First-principles data

Formula; Space group; System; Theory; Remark; Result; experiment
GaAl5N6; P4/mmm; -; BLYP; doubtful; harmonic average of the effective mass of holes over crystal directions 0.612 mₑ; -
TlGaPAs; Pmm2; +2% uniaxial strain along [001]; r2SCAN+D3(BJ); -; lowest zone-center optical phonon frequency (negative if imaginary) 52.00 cm-1; -
CsCl-type TlCl; -; -; PET-MAD-S 1.6 (machine-learned potential); -; average volume per atom 28 A^3/atom; volume 29.68 Å³/atom (diffraction)
Ti3ZrSi3Ge; Pm; +0.8% biaxial strain in the (001) plane; DFT (PBE); -; "N(E) within ~0.2 eV of E_F 0.307 states/eV per atom; strain energy 1.625 meV per atom; average in-plane stress (tensile positive) 2.018 GPa"; -